Computed values

The (100) surface of Ga2PSb [Pmn21] (6.2 Å film) was studied in GGA-PBEsol, where its EA equals 4.6 eV.
The (11-20) surface of wurtzite ZnTe [P63mc] (4.4 Å film) was studied in GGA-PBE, where its EA equals 2.9 eV. Measurements on ZnTe (F-43m) find an electron affinity of 3.53 eV.